{"compound": "orthorhombic ruthenium monosilicide", "space_group": "Immm, #71", "method": "HISS", "remark": "without LO-TO splitting", "highest zone-center phonon frequency [cm-1]": 520}
{"compound": "tetragonal BeZn2CdTe4", "space_group": "P-42m, #111", "method": "MACE-MPA-0 (machine-learned potential)", "remark": "without LO-TO splitting", "highest zone-center phonon frequency [cm-1]": 417}
{"compound": "trigonal Ti3VC2Ga2", "space_group": "P3m1, #156", "method": "MACE-MPA-0 (machine-learned potential)", "remark": "without LO-TO splitting", "highest zone-center phonon frequency [cm-1]": 571}
{"compound": "trigonal ordered GaP0.5As0.5", "space_group": "P3m1, #156", "system": "+2.25% shear, axes [11-20] and [1-100]", "method": "DFT-HSE06", "remark": "without LO-TO splitting", "highest zone-center phonon frequency [cm-1]": 384}
{"compound": "orthorhombic boron nitride", "space_group": "Fmm2, #42", "system": "+6.75% shear, axes [001] and [100]", "measured": "unstrained BN (hexagonal layered (h-BN), P63/mmc): highest zone-centre phonon = 1365 cm⁻¹ (powder, Raman spectroscopy)", "method": "r²SCAN+rVV10", "remark": "without LO-TO splitting", "highest zone-center phonon frequency [cm-1]": 1414}
{"compound": "Y6NbS12", "space_group": "R-3", "method": "DFT-r2SCAN", "remark": "without LO-TO splitting", "highest zone-center phonon frequency [cm-1]": 396}
{"compound": "rhombohedral ordered Si0.5Sn0.5", "space_group": "R-3m, #166", "method": "PET-OMat-S (machine-learned potential)", "remark": "without LO-TO splitting", "highest zone-center phonon frequency [cm-1]": 436}
{"compound": "tetragonal Pt3Pd", "space_group": "I4/mmm, #139", "method": "DFT-HSE06", "remark": "without LO-TO splitting", "highest zone-center phonon frequency [cm-1]": 206}
{"compound": "rhombohedral SnB2TiO6", "space_group": "R-3, #148", "system": "ε_biax = +1.6% in the (11-20) plane", "method": "DFT-r2SCAN", "remark": "without LO-TO splitting", "highest zone-center phonon frequency [cm-1]": 1213}
{"compound": "tetragonal Rh2PdZn3", "space_group": "P4/mmm, #123", "system": "12 GPa", "method": "PET-OMAD-S (machine-learned potential)", "remark": "without LO-TO splitting", "highest zone-center phonon frequency [cm-1]": 257}
{"compound": "tetragonal Zn2GaAl2", "space_group": "I4/mmm, #139", "method": "DFT-HSE06", "remark": "without LO-TO splitting", "highest zone-center phonon frequency [cm-1]": 314}
{"compound": "Bi2O2Se", "space_group": "I4/mmm", "system": "+3% shear strain between [001] and [110]", "method": "PBE0", "remark": "without LO-TO splitting", "highest zone-center phonon frequency [cm-1]": 441}